Computed values

Zn2Hg4TeSe5 (space group Cm, no. 8)
functional: PBEsol
K_0: 53 GPa

PtSn2S3Se3 (space group P3m1, no. 156)
functional: DD-r2SCANH
calculated E_g (direct): 2.018 eV

Li7O2I3 (space group I4/mmm)
functional: PBEsol
elastic constant C13: 17.24 GPa
elastic constant C33: 29.61 GPa
elastic constant C44: 19.99 GPa
VRH Poisson's ratio: 0.211
v_L (polycrystal): 3.744 km/s
v_t (polycrystal): 2.267 km/s

SiO2 (space group P21/c), -0.8% biaxial strain in the (001) plane
functional: rev-vdW-DF2
calculated E_g (direct): 5.513 eV
experimental value: unstrained SiO2 (P42/mnm): optical gap = 8.75 eV (single crystal, 290 K, optical absorption threshold)

ordered CdSiP1.5Sb0.5 (space group C2, no. 5)
functional: r2SCAN
D_calc: 4.425 g/cm3
average nearest-neighbor distance ⟨d_NN⟩: 2.372 Å
cell length a: 12.18 Å
lattice parameter b: 5.809 Å
lattice parameter c: 5.923 Å
β angle of the conventional unit cell: 117.4 deg

Al2S3 (space group Pbcn, no. 60)
functional: GW (G0W0 from r2SCAN)
calculated energy gap: 4.1 eV
experimental value: Al2S3 (wurtzite): band gap = 4.1 eV (298 K)

Ga2TiO5 (space group Cmcm)
functional: r2SCAN
D_calc: 5.004 g/cm3
average nearest-neighbor distance ⟨d_NN⟩: 1.883 Å
cell length a: 3.618 Å
lattice parameter b: 9.808 Å
lattice parameter c: 9.999 Å
average of the 6 shortest interatomic distances from the Ga site: 2.004 Å

CaLaGa4 (space group Imm2, no. 44)
functional: vdW-DF-C09
calculated energy gap: 0.0 eV